Calculated properties

With DFT (PBEsol), we obtain for rhombohedral InO3Sc (#148) a lattice parameter along the a axis of 5.457 Å, a unit cell dimension c of 15.20 Å, a volumetric mass density of 5.282 g/cm3, a ⟨d_NN⟩ of 2.069 Å, a shortest In nearest-neighbour distance of 2.181 Å and a longest In–X distance (X = first-shell neighbor) of 2.187 Å.

Calculations on MoReSe4 (P-6m2) with rev-vdW-DF2 yield a lattice parameter along the a axis of 3.300 Å, a unit cell dimension c of 12.87 Å, a volumetric mass density of 8.181 g/cm3 and a ⟨d_NN⟩ of 2.537 Å.

Calculations on orthorhombic Co4Hf3Ni2Si6 (#22) (+0.5% isotropic strain within the (001) plane) with DFT (PBEsol) yield a lattice parameter along the a axis of 5.257 Å, a unit-cell edge length b of 9.667 Å, a unit cell dimension c of 15.61 Å, a volumetric mass density of 8.849 g/cm3, a ⟨d_NN⟩ of 2.355 Å and a shortest Si nearest-neighbour distance of 2.227 Å.

With DFT (PBE), we obtain for cubic perovskite CdCsF3 (+2% isotropic strain within the (111) plane) a lattice parameter along the a axis of 4.592 Å, a volumetric mass density of 5.191 g/cm3, a ⟨d_NN⟩ of 2.478 Å, a shortest Cd nearest-neighbour distance of 2.296 Å, a longest Cd–X distance (X = first-shell neighbor) of 2.296 Å and a lattice strain perpendicular to the (111) planes of -1.886 %. In experiments on unstrained CdCsF3 (Pm-3m), a = 4.47 Å. In experiments on unstrained CdCsF3 (perovskite (cubic), Pm-3m), the density is 5.639 g/cm³ (298 K, X-ray).